Calculated properties

tetragonal LaScRu (P4/nmm)
functional: DFT-PBEsol
lowest zone-centre optic mode frequency (negative when imaginary): 78.49 cm^-1
ab-plane electron-phonon resistivity at 300 K: 54.42 μΩ cm
phonon-limited resistivity along the c axis at 300 K: 44.31 μΩ cm
electron-phonon coupling strength λ: 0.377
electron mean free path at 300 K: 4.053 nm

tetragonal Mo2Al (I4/mmm)
functional: PET-MAD-S 1.6 (machine-learned potential)
c44: 84.24 GPa
Poisson's ratio (Hill): 0.277
longitudinal wave velocity of the polycrystalline aggregate: 6.142 km s⁻¹
polycrystalline shear wave velocity: 3.412 km s⁻¹
Θ_D (elastic): 454.3 K

orthorhombic BaTiMnBi2O (Pmmm)
functional: DFT-PBEsol
remark: doubtful: it relaxed to a cell whose proportions differ from the given one's by over 8%
bulk modulus B: 64 GPa

trigonal TaWS3Te (P3m1)
functional: GW (G0W0@PBE)
near-Fermi-level density of states (DOS, window half-width ≈ 0.2 eV): 0.393 states/eV per atom

trigonal Cu2ZrP2 (P-3m1)
functional: hybrid DFT (HSE06)
volume per atom: 15.5 Å³/atom

MoN (P63/mmc)
functional: HISS
remark: without LO-TO splitting
highest phonon wavenumber at q = 0 (without LO–TO splitting): 670 cm^-1

tetragonal KAgC2 (P4/mmm)
functional: DFT-PBEsol
remark: doubtful: it relaxed to a cell whose proportions differ from the given one's by over 8%
maximum zone-centre phonon frequency ω_max of the modelled cell: 1979 cm^-1

rhombohedral B4N2PAs (R3m), +1.6% uniaxial strain along [11-20]
functional: DFT (r2SCAN)
lowest zone-centre optic mode frequency (negative when imaginary): 159.8 cm^-1

orthorhombic ZnSiN2
functional: DFT-PBEsol
remark: without LO-TO splitting
highest phonon wavenumber at q = 0 (without LO–TO splitting): 921 cm^-1

rhombohedral BaIrF6 (R-3m), +0.75% biaxial strain in the (11-20) plane
functional: AM05+SOC
remark: doubtful: the run may have ended in a false, metastable or unconverged electronic or spin state
near-Fermi-level density of states (DOS, window half-width ≈ 0.2 eV): 0.703 states/eV per atom
largest local magnetic moment (spin contribution): 0.006 μB

tetragonal AuCu2AsTe4 (I-42m)
functional: hybrid DFT (HSE06)
formation energy per atom: -0.09 eV/atom

triclinic CuAgB2Se4 (P-1)
functional: PBEsol+DMFT
largest local d moment surviving at long times in the paramagnet: 0.009 μB
instantaneous d-shell moment (maximum over sites): 0.459 μB
mass enhancement m*/m: 1.004

trigonal HfPt2O6 (P-31m)
functional: PET-OMat-S (machine-learned potential)
volume per atom: 11.6 Å³/atom

orthorhombic ZrPtPdAu (Pmmm)
functional: DFT (LDA)
formation energy per atom: -0.66 eV/atom

tetragonal TiSnS4 (I-4)
functional: DFT-PBEsol
remark: doubtful
static dielectric constant κ: 12.4

trigonal Zn3S2Te (P3m1)
functional: Stillinger-Weber (force field)
polycrystalline shear modulus in the Voigt-Reuss-Hill approximation: 36.89 GPa
E_Hill: 99.13 GPa
c11: 190.3 GPa
c12: 94.87 GPa
c13: 68.93 GPa
c33: 131.0 GPa

trigonal BaSrZn2SiGe (P3m1)
functional: DFT-PBEsol
lowest zone-centre optic mode frequency (negative when imaginary): 72.34 cm^-1
ab-plane electron-phonon resistivity at 300 K: 46.49 μΩ cm
phonon-limited resistivity along the c axis at 300 K: 268.0 μΩ cm
electron-phonon coupling strength λ: 0.273
electron mean free path at 300 K: 7.563 nm

monoclinic Sn2TiSe6 (C2/m)
functional: PET-OMat-S (machine-learned potential)
remark: doubtful: it includes the strain energy of another functional's geometry
formation energy per atom: -0.54 eV/atom

rhombohedral CaMnSi2O6 (R-3), -3% uniaxial strain along [11-20], other dimensions held
functional: SevenNet-l3i5 (machine-learned potential)
remark: without LO-TO splitting
highest phonon wavenumber at q = 0 (without LO–TO splitting): 1073 cm^-1

orthorhombic B5N3PAs (Imm2)
functional: TASK
remark: doubtful
orientationally averaged effective hole mass (harmonic average): 0.268 m_0

tetragonal Sr4CoCuAg2N2 (I4/mmm)
functional: DFT-PBEsol
remark: without LO-TO splitting
highest phonon wavenumber at q = 0 (without LO–TO splitting): 762 cm^-1

HfTi2C2 (R-3m)
functional: r2SCAN-L
calculated VBM–CBM gap: 0.00 eV

rhombohedral Y2RuCo3 (R-3m)
functional: WC
near-Fermi-level density of states (DOS, window half-width ≈ 0.2 eV): 1.233 states/eV per atom
spin polarisation near the Fermi level: -37.47 %
largest local magnetic moment (spin contribution): 0.977 μB

orthorhombic ZrVNb2N4 (Pmm2), on the lattice of ZrTaNb2N4
functional: hybrid DFT (HSE06)
calculated VBM–CBM gap: 0.00 eV

hexagonal KZnP (P6_3/mmc)
functional: DFT (LDA)
calculated VBM–CBM gap: 0.93 eV

orthorhombic SnPbSi2O8 (Cmmm)
functional: DFT-PBEsol
formation energy per atom: -1.87 eV/atom

o-HfO2 (Pca2_1)
functional: PET-MAD-S 1.6 (machine-learned potential)
volume per atom: 11.1 Å³/atom
observed: HfO2 (P21/c): volume = 11.53 Å³/atom (diffraction)

Hf2CuGe (P4/mmm)
functional: hybrid DFT (HSE06)
calculated VBM–CBM gap: 0.00 eV

coesite (SiO2) (C2/c), +2.4% biaxial strain in the (100) plane
functional: hybrid DFT (HSE06)
calculated VBM–CBM gap: 7.49 eV
observed: unstrained SiO2 (phase not stated): band gap = 9.0 eV (indirect)

LaYNb2O8 (I-4)
functional: DFT-PBEsol
formation energy per atom: -3.26 eV/atom

monoclinic AgHfNbO5 (C2/c)
functional: MACE-MPA-0 (machine-learned potential)
formation energy per atom: -2.56 eV/atom

monoclinic NaLiH4O2BrI (Pm)
functional: DFT (r2SCAN)
calculated density: 2.861 g/cm³
average nearest-neighbor distance: 1.528 Å
a: 5.461 Å
b: 4.342 Å
lattice parameter c: 6.676 Å
angle between the a and c axes of the conventional cell: 90.26 deg